Calculated properties

When HfMo3N4 (P-3m1) (-3% biaxial strain in the (0001) plane) is calculated with r²SCAN, the volume is 10.0 Å³/atom.
We ran PET-MAD-S 1.6 (machine-learned potential) on GaP (gallium phosphide) (P-6m2) and found that its volume is 17.4 Å³/atom. In experiments on GaP (F-43m), the volume is 20.24 Å³/atom (diffraction).
We ran PBEsol on FePtNi2 (R-3m) and found that its volume is 12.1 Å³/atom.
We ran SevenNet-0 (machine-learned potential) on Pd8Pb3Si (P-6m2) and found that its volume is 17.7 Å³/atom.
We ran PBEsol on AlAg (Pm-3m) and found that its volume is 16.2 Å³/atom. In the lab, AlAg (R-3m) shows a volume of 17.18 Å³/atom (diffraction).
We ran r²SCAN on MnAs (Pnma) (remark: doubtful: this method may have relaxed the cell to another structure than the given one) and found that its volume is 17.4 Å³/atom.
We ran r²SCAN on ZrNb2N3 (P-62m) and found that its volume is 11.3 Å³/atom.
We ran GFN1-xTB (tight binding) on NbW3S4Se4 (Pm) (uniaxial strain ε = -0.75% along [010]) and found that its volume is 17.5 Å³/atom.
We ran PBEsol on GaN (gallium nitride) and found that its volume is 11.4 Å³/atom. In the lab, it shows a volume of 11.52 Å³/atom (diffraction).
When Sr2CaTi2O7 (I4mm) is calculated with PBE, the volume is 12.9 Å³/atom.
When Cs2LiInCl6 (Fm-3m) is calculated with WC, the volume is 27.2 Å³/atom. Experiment gives Cs2LiInCl6 (R-3m) a volume of 28.02 Å³/atom (diffraction).
We ran PBEsol on Pb5C4Ge (R3m) and found that its volume is 20.7 Å³/atom.
When wurtzite gallium antimonide is calculated with LAK, the volume is 30.8 Å³/atom.
When HfZrO4 (HZO) (Pban) is calculated with MACE-MPA-0 (machine-learned potential), the volume is 11.5 Å³/atom.
We ran PBEsol on In2PN (P3m1) (at a pressure of 1 GPa) and found that its volume is 19.9 Å³/atom.
When Nb2S5 (I4/mmm) is calculated with PBE, the volume is 34.5 Å³/atom.